| Compound | Symmetry | experiment | Theory | Transverse speed of sound in a polycrystal [km/s] | Elastic Debye temperature [K] |
|---|---|---|---|---|---|
| FeCoPtNi9 | P3m1 | - | PET-OMat-S (machine-learned potential) | 2.978 | 440.3 |
| Sr2Bi2O4BrCl | Amm2 | - | LDA | 1.887 | 232.8 |
| In4AlGa3O12 | R3 | - | PBE | 3.333 | 494.9 |
| Pd3TaTi2Si2Ge | Pm | - | SevenNet-0 (machine-learned potential) | 2.121 | 287.3 |
| Ti2GeO6 | C2 | - | SevenNet-l3i5 (machine-learned potential) | 2.479 | 305.6 |
| AlLi7Ca4 | P2/m | - | SevenNet-0 (machine-learned potential) | 2.708 | 302.4 |
| Ga5N2Sb2As | C2 | - | MACE-MPA-0 (machine-learned potential) | 2.090 | 256.2 |
| Mg6As3P | R-3m | - | PBEsol | 3.444 | 400.4 |
| Ta3Nb2WC6 | P-62m | - | PET-OMat-S (machine-learned potential) | 3.400 | 501.3 |
| GaAl5Nb2 | C222 | - | MACE-MPA-0 (machine-learned potential) | 4.625 | 611.2 |
| IrCo | C2/m | - | MACE-MPA-0 (machine-learned potential) | 2.978 | 422.2 |
| Al4RhRu3 | Im-3m | - | r2SCAN | 3.815 | 534.5 |
| Hg2Cd3STe4 | Cm | - | PET-MAD-S 1.6 (machine-learned potential) | 1.411 | 147.1 |
| BaSrZrRuO6 | Cm | - | MACE-MPA-0 (machine-learned potential) | 3.122 | 430.4 |
| Na2BiSbO6 | R3 | - | MACE-MPA-0+D3(BJ) (machine-learned potential) | 2.511 | 349.3 |
| SnSi3Ge4 | P-43m | - | PBEsol | 3.268 | 378.9 |
| AlCu2Au | Pmmm | - | PBEsol | 1.924 | 270.2 |
| Al6ThLu | P-6m2 | - | MACE-MPA-0 (machine-learned potential) | 2.466 | 301.5 |
| Li2Ag2SO | Immm | - | SevenNet-0 (machine-learned potential) | 1.706 | 218.5 |
| GaAl5N4AsP | P3 | - | PBE+D3 | 4.513 | 621.6 |
| BaSrPb6 | Fm-3m | Ba0.5Sr0.5Pb3 (alloy, P63/mmc): Debye temperature 127 K (calorimetric, low-temperature Cp/T against T^2 fit) | PBE+D3(BJ) | 1.553 | 160.8 |
| InAl5P5As | R3 | - | GFN1-xTB (tight binding) | 3.277 | 387.5 |
| CoAl3 | Pm-3m | - | EAM (force field) | 3.468 | 465.9 |
| Cd4ZnMgTe6 | Cm | - | PET-OMat-S (machine-learned potential) | 1.638 | 167.4 |